Calculated properties

GGA-PBE run on tetragonal Ni2HgSi (P4/mmm, No. 123), external pressure of 16 GPa (remark: without LO-TO splitting) finished: highest-frequency Γ mode without LO–TO splitting = 357 cm-1
GGA-PBEsol run on SnPbS2 (P4/mmm), +3% shear strain between [110] and [001] (remark: without LO-TO splitting) finished: highest-frequency Γ mode without LO–TO splitting = 146 cm-1
PET-OMat-S (machine-learned potential) run on YTi3N4 (Pm-3m) (remark: without LO-TO splitting) finished: highest-frequency Γ mode without LO–TO splitting = 678 cm-1
GGA-PBE run on CuAu-I ordered InGaAs2, (001) plane strained biaxially by -0.75% (remark: without LO-TO splitting) finished: highest-frequency Γ mode without LO–TO splitting = 228 cm-1
MACE-MPA-0 (machine-learned potential) run on L12 La3In (Pm-3m, No. 221) (remark: without LO-TO splitting) finished: highest-frequency Γ mode without LO–TO splitting = 87 cm-1
MACE-MPA-0 (machine-learned potential) run on cubic RuCo (Pm-3m, No. 221) (remark: without LO-TO splitting) finished: highest-frequency Γ mode without LO–TO splitting = 178 cm-1
PET-MAD-S 1.6 (machine-learned potential) run on orthorhombic BC2As (Pmm2, No. 25), (100) plane strained biaxially by +1% (remark: without LO-TO splitting) finished: highest-frequency Γ mode without LO–TO splitting = 972 cm-1
SevenNet-l3i5 (machine-learned potential) run on rhombohedral Zr2Ni8AgGa (R3m, No. 160) (remark: without LO-TO splitting) finished: highest-frequency Γ mode without LO–TO splitting = 335 cm-1
PET-OMat-S (machine-learned potential) run on VSiC2 (P3m1) (remark: without LO-TO splitting) finished: highest-frequency Γ mode without LO–TO splitting = 826 cm-1
PET-MAD-S 1.6+D3(BJ) (machine-learned potential) run on TiO2 (P42/nmc) (remark: without LO-TO splitting) finished: highest-frequency Γ mode without LO–TO splitting = 673 cm-1; vs measured: TiO2 (rutile, P42/mnm): highest zone-centre phonon 826 cm⁻¹ (Raman)
MACE-MPA-0+D3(BJ) (machine-learned potential) run on rhombohedral InGaAl2O6 (R3, No. 146) (remark: without LO-TO splitting) finished: highest-frequency Γ mode without LO–TO splitting = 686 cm-1
PET-OMAD-S (machine-learned potential) run on Ta4WZrC6 (P3m1) (remark: without LO-TO splitting) finished: highest-frequency Γ mode without LO–TO splitting = 707 cm-1
GFN1-xTB (tight binding) run on InGa2AlAs4 (P-4m2), -3.6% uniaxial strain along [100], other dimensions held (remark: without LO-TO splitting) finished: highest-frequency Γ mode without LO–TO splitting = 356 cm-1
PET-OMAD-S (machine-learned potential) run on cubic SrB6 (Pm-3m, No. 221) (remark: without LO-TO splitting) finished: highest-frequency Γ mode without LO–TO splitting = 1184 cm-1
PBE+D3(BJ) run on rhombohedral ScSbSe2Te (R3m, No. 160) (remark: without LO-TO splitting) finished: highest-frequency Γ mode without LO–TO splitting = 253 cm-1
GFN1-xTB (tight binding) run on hexagonal WMoS2Se2 (P-6m2, No. 187), external pressure of 4 GPa (remark: without LO-TO splitting) finished: highest-frequency Γ mode without LO–TO splitting = 409 cm-1
PET-OMat-S (machine-learned potential) run on zinc-blende InAs, (001) plane strained biaxially by -1% (remark: without LO-TO splitting) finished: highest-frequency Γ mode without LO–TO splitting = 203 cm-1; vs measured: unstrained InAs (zinc blende, F-43m): highest zone-centre phonon 218.7 cm⁻¹ (300 K, micro-Raman backscattering)
PET-OMat-S (machine-learned potential) run on tetragonal Ru4HfTaSi4 (P4/mmm, No. 123) (remark: without LO-TO splitting) finished: highest-frequency Γ mode without LO–TO splitting = 525 cm-1
MACE-MPA-0 (machine-learned potential) run on hcp Co (P6_3/mmc, No. 194) (remark: without LO-TO splitting) finished: highest-frequency Γ mode without LO–TO splitting = 246 cm-1
SevenNet-0 (machine-learned potential) run on CuAu-type NiPt (remark: without LO-TO splitting) finished: highest-frequency Γ mode without LO–TO splitting = 221 cm-1
PET-OMAD-S (machine-learned potential) run on trigonal InGaAlP3 (P3m1, No. 156) (remark: without LO-TO splitting) finished: highest-frequency Γ mode without LO–TO splitting = 426 cm-1
PET-OMAD-S+D3(BJ) (machine-learned potential) run on Cd4Zn3Se7 (Imm2) (remark: without LO-TO splitting) finished: highest-frequency Γ mode without LO–TO splitting = 232 cm-1
GFN1-xTB (tight binding) run on rhombohedral InGaPAs (R3m, No. 160), (0001) plane strained biaxially by -1.2% (remark: without LO-TO splitting) finished: highest-frequency Γ mode without LO–TO splitting = 321 cm-1
PET-OMat-S+D3(BJ) (machine-learned potential) run on Sc4InN5 (Immm) (remark: without LO-TO splitting) finished: highest-frequency Γ mode without LO–TO splitting = 629 cm-1
PET-OMAD-S (machine-learned potential) run on MoReS4, isolated sheet, isotropic in-plane strain of -1.6% (remark: without LO-TO splitting) finished: highest-frequency Γ mode without LO–TO splitting = 405 cm-1
Stillinger-Weber (force field) run on rhombohedral Zn2STe (R3m, No. 160), +2.25% [0001] uniaxial strain (remark: without LO-TO splitting) finished: highest-frequency Γ mode without LO–TO splitting = 416 cm-1
GGA-PBEsol run on rhombohedral Sr3TeO6 (R-3, No. 148) (remark: without LO-TO splitting) finished: highest-frequency Γ mode without LO–TO splitting = 697 cm-1
GGA-PBEsol run on orthorhombic TaNbN2 (Imm2, No. 44) (remark: without LO-TO splitting) finished: highest-frequency Γ mode without LO–TO splitting = 595 cm-1
GGA-PBEsol run on Sn2PbSeTe2 (P3m1) (remark: without LO-TO splitting) finished: highest-frequency Γ mode without LO–TO splitting = 141 cm-1
GGA-PBE run on rock-salt LaSe (Fm-3m, No. 225) (remark: without LO-TO splitting) finished: highest-frequency Γ mode without LO–TO splitting = 176 cm-1
LDA run on cubic Sc3LaB (Pm-3m, No. 221) (remark: without LO-TO splitting) finished: highest-frequency Γ mode without LO–TO splitting = 444 cm-1
PBE+D4 run on zinc-blende CuCl, -1% [001] uniaxial strain (remark: without LO-TO splitting) finished: highest-frequency Γ mode without LO–TO splitting = 143 cm-1; vs measured: unstrained CuCl (F-43m): highest zone-centre phonon 173 cm⁻¹ (single crystal, 80 K, Raman)